crystal  theory  mean atomic volume [Å³/atom]  expt.
farringtonite magnesium orthophosphate  r²SCAN  12.2  volume = 10.99 Å³/atom (diffraction)